Calculated properties

Q: What does r²SCAN give for Cd₃In₂GaSb₃S₃ (Cm, #8)?
A: The lattice constant a is 7.592 Å, the cell length b is 13.16 Å, the lattice constant c is 7.478 Å, the ρ is 5.186 g/cc, the mean nearest-neighbour distance is 2.548 Å and the ∠(a, c) of the conventional cell is 109.7 degrees.

Q: What does r²SCAN give for Ti2TaCu6 (P6/mmm)?
A: The lattice constant a is 7.316 Å, the lattice constant c is 2.556 Å, the ρ is 9.221 g/cc and the mean nearest-neighbour distance is 2.463 Å.

Task: estimate the r²SCAN result for AgHg₂InSe₄ (I4̄2m, #121).
Answer: lattice constant a 6.167 Å, lattice constant c 12.12 Å, ρ 6.771 g/cc, mean nearest-neighbour distance 2.634 Å, minimum first-shell distance around Ag 2.647 Å and longest Ag–neighbour distance in the first coordination sphere 2.647 Å

Task: estimate the r²SCAN result for SnGe (Pmma).
Answer: lattice constant a 4.313 Å, cell length b 4.339 Å, lattice constant c 6.171 Å, ρ 5.503 g/cc and mean nearest-neighbour distance 2.599 Å

Task: estimate the r²SCAN result for MgCd2HgS4 (Pm) (+2.4% uniaxial strain along [001]).
Answer: lattice constant a 6.684 Å, cell length b 4.096 Å, lattice constant c 7.308 Å, ρ 4.798 g/cc, mean nearest-neighbour distance 2.506 Å and minimum first-shell distance around Mg 2.454 Å

Task: estimate the r²SCAN result for Al8NP7 (P-4m2).
Answer: lattice constant a 7.547 Å, lattice constant c 5.295 Å, ρ 2.459 g/cc, mean nearest-neighbour distance 2.225 Å, minimum first-shell distance around Al 1.990 Å and longest Al–neighbour distance in the first coordination sphere 2.381 Å

Q: What does r²SCAN give for Au₂CrO₂ (P3̄m1, #164) (biaxial ε_∥ = +1%, (0001) plane)?
A: The lattice constant a is 2.956 Å, the lattice constant c is 8.756 Å, the ρ is 11.98 g/cc, the mean nearest-neighbour distance is 2.084 Å, the minimum first-shell distance around O is 1.968 Å and the longest O–neighbour distance in the first coordination sphere is 1.968 Å.

Q: What does r²SCAN give for Mg₂Ir₃Sb (P3̄m1, #164)?
A: The lattice constant a is 4.434 Å, the lattice constant c is 5.416 Å, the ρ is 13.45 g/cc and the mean nearest-neighbour distance is 2.676 Å.

Q: What does r²SCAN give for HfRh₆Ga (P4/mmm, #123)?
A: The lattice constant a is 5.483 Å, the lattice constant c is 3.841 Å, the ρ is 12.45 g/cc and the mean nearest-neighbour distance is 2.691 Å.

Q: What does r²SCAN give for RuCuZn₂ (Fm3̄m, #225)?
A: The lattice constant a is 5.904 Å, the ρ is 9.531 g/cc and the mean nearest-neighbour distance is 2.557 Å.

Task: estimate the r²SCAN result for Ba₂LaNbO₆ (I4/m, #87).
Answer: lattice constant a 6.076 Å, lattice constant c 8.764 Å, ρ 6.185 g/cc, mean nearest-neighbour distance 2.195 Å and average distance between Ba and its 8 nearest neighbours 2.910 Å

Q: What does r²SCAN give for TaRu₃In₂ (P4/mmm, #123)?
A: The lattice constant a is 3.183 Å, the lattice constant c is 9.578 Å, the ρ is 12.22 g/cc and the mean nearest-neighbour distance is 2.724 Å.

Task: estimate the r²SCAN result for D022 TaNi₃ (I4/mmm, #139).
Answer: lattice constant a 3.599 Å, lattice constant c 7.416 Å, ρ 12.35 g/cc and mean nearest-neighbour distance 2.545 Å
As measured, it has a = 3.627, c = 7.455 Å (diffraction).

Q: What does r²SCAN give for In₂Te₅ (I4/m, #87)?
A: The lattice constant a is 8.248 Å, the lattice constant c is 7.426 Å, the ρ is 5.704 g/cc and the mean nearest-neighbour distance is 2.865 Å.

Q: What does r²SCAN give for Co₂WSi₃ (P4̄m2, #115)?
A: The lattice constant a is 3.846 Å, the lattice constant c is 5.432 Å, the ρ is 7.977 g/cc and the mean nearest-neighbour distance is 2.351 Å.

Q: What does r²SCAN give for TaCo₂B₂ (Fmmm, #69)?
A: The lattice constant a is 4.744 Å, the cell length b is 4.745 Å, the lattice constant c is 8.418 Å, the ρ is 11.23 g/cc, the mean nearest-neighbour distance is 2.065 Å and the average distance between Ta and its 16 nearest neighbours is 2.617 Å.

Q: What does r²SCAN give for SnSi₇ (P3m1, #156)?
A: The lattice constant a is 3.925 Å, the lattice constant c is 13.05 Å, the ρ is 3.007 g/cc and the mean nearest-neighbour distance is 2.388 Å.

Q: What does r²SCAN+D3(BJ) give for 3R-WS₂ (R3m, #160) (biaxial ε_∥ = +4.5%, (0001) plane)?
A: The lattice constant a is 3.314 Å, the lattice constant c is 18.14 Å, the ρ is 7.160 g/cc, the mean nearest-neighbour distance is 2.440 Å, the minimum first-shell distance around W is 2.439 Å and the longest W–neighbour distance in the first coordination sphere is 2.440 Å.
As measured, unstrained WS2 (3R, R3m) has a = 3.158, c = 18.49 Å and a density of 7.73 g/cm³.

Q: What does r²SCAN give for AcAg₂BS₄ (I222, #23) (-2.4% strain applied along the [100] axis)?
A: The lattice constant a is 6.426 Å, the cell length b is 6.639 Å, the lattice constant c is 7.514 Å, the ρ is 6.028 g/cc, the mean nearest-neighbour distance is 2.233 Å and the minimum first-shell distance around Ag is 2.536 Å.

Q: What does GGA-PBEsol give for NbVN₂ (Imm2, #44)?
A: The lattice constant a is 2.846 Å, the cell length b is 5.490 Å, the lattice constant c is 4.904 Å, the ρ is 7.449 g/cc, the mean nearest-neighbour distance is 2.116 Å and the minimum first-shell distance around Nb is 2.121 Å.

Task: estimate the r²SCAN result for NaBaAgSnS₄ (I4̄, #82).
Answer: lattice constant a 7.122 Å, lattice constant c 8.153 Å, ρ 4.137 g/cc, mean nearest-neighbour distance 2.585 Å, minimum first-shell distance around Ba 3.343 Å and longest Ba–neighbour distance in the first coordination sphere 3.367 Å

Q: What does r²SCAN give for RbLi₂InBr₅Cl (P1, #1) (external pressure of 1 GPa)?
A: The lattice constant a is 6.636 Å, the cell length b is 6.668 Å, the lattice constant c is 8.591 Å, the ρ is 3.574 g/cc, the mean nearest-neighbour distance is 2.659 Å and the minimum first-shell distance around Rb is 3.162 Å.

Task: estimate the HSE06+D3 result for HfZrS4 (P2/m) (-2% uniaxial strain along [010]).
Answer: lattice constant a 6.325 Å, cell length b 3.567 Å, lattice constant c 12.36 Å, ρ 4.806 g/cc, mean nearest-neighbour distance 2.530 Å and minimum first-shell distance around Zr 2.541 Å

Q: What does r²SCAN give for InAuNiSn (P3m1, #156) (biaxial ε_∥ = -0.75%, (112̄0) plane)?
A: The lattice constant a is 4.139 Å, the lattice constant c is 5.198 Å, the ρ is 10.44 g/cc, the mean nearest-neighbour distance is 2.613 Å, the minimum first-shell distance around In is 2.656 Å and the longest In–neighbour distance in the first coordination sphere is 2.814 Å.

Task: estimate the r²SCAN result for Cs₂RbTlPd₂S₄ (Cm, #8).
Answer: lattice constant a 10.69 Å, cell length b 7.683 Å, lattice constant c 7.345 Å, ρ 5.266 g/cc, mean nearest-neighbour distance 2.765 Å and ∠(a, c) of the conventional cell 110.3 degrees

Q: What does r²SCAN give for orthorhombic BeSiN₂ (Pna2₁, #33) (biaxial ε_∥ = +0.8%, (001) plane)?
A: The lattice constant a is 5.010 Å, the cell length b is 5.787 Å, the lattice constant c is 4.662 Å, the ρ is 3.199 g/cc, the mean nearest-neighbour distance is 1.750 Å and the minimum first-shell distance around Be is 1.772 Å.
Experimentally, BeSiN2 (Pna21) has a = 4.977, b = 5.747, c = 4.674 Å (diffraction, on the paper's own axes). Experimentally, unstrained BeSiN2 (Pna21) has a density of 3.24 g/cm³ (298 K, X-ray).

Task: estimate the r²SCAN result for HfFeGa5 (P4/mmm).
Answer: lattice constant a 4.074 Å, lattice constant c 6.624 Å, ρ 8.803 g/cc, mean nearest-neighbour distance 2.541 Å, minimum first-shell distance around Ga 2.406 Å and longest Ga–neighbour distance in the first coordination sphere 2.881 Å

Task: estimate the HSE06 result for Pb₃Cd₂S₃Te₂ (R3m, #160).
Answer: lattice constant a 4.242 Å, lattice constant c 51.83 Å, ρ 7.388 g/cc and mean nearest-neighbour distance 2.939 Å

Q: What does r²SCAN give for BaRh₂GeAs (Fmm2, #42)?
A: The lattice constant a is 5.790 Å, the cell length b is 5.792 Å, the lattice constant c is 12.91 Å, the ρ is 7.530 g/cc, the mean nearest-neighbour distance is 2.634 Å and the average distance between Ba and its 20 nearest neighbours is 3.735 Å.

Q: What does r²SCAN give for MgLa2TiO6 (C2/m) (-1.2% uniaxial strain along [001])?
A: The lattice constant a is 9.616 Å, the cell length b is 5.553 Å, the lattice constant c is 5.526 Å, the ρ is 6.123 g/cc, the mean nearest-neighbour distance is 2.042 Å and the minimum first-shell distance around Ti is 1.947 Å.

Q: What does r²SCAN give for ZrTi₂C (C2/m, #12)?
A: The lattice constant a is 4.706 Å, the cell length b is 8.758 Å, the lattice constant c is 3.092 Å, the ρ is 5.185 g/cc, the mean nearest-neighbour distance is 2.158 Å and the average distance between C and its 4 nearest neighbours is 2.093 Å.

Q: What does r²SCAN give for MgYAu₂ (P4/mmm, #123)?
A: The lattice constant a is 3.440 Å, the lattice constant c is 6.889 Å, the ρ is 10.33 g/cc, the mean nearest-neighbour distance is 2.944 Å and the average distance between Au and its 14 nearest neighbours is 3.179 Å.